Simulation summary

LuTaO4 (P-4m2)
functional: PW91
remark: doubtful
electron band mass: 0.67 m_0

HgSO4 (F-43m)
functional: MACE-MPA-0 (machine-learned potential)
average volume per atom: 26.3 Å3/atom
measured: HgSO4 (Pmn21): volume = 12.59 Å³/atom (diffraction)

Sr2TiSnO6 (I4/m), under an applied pressure of 8 GPa
functional: PBE
average volume per atom: 12.4 Å3/atom

BiSb3Se6 (Cm)
functional: MACE-MPA-0+D3(BJ) (machine-learned potential)
formation energy per atom: -0.34 eV per atom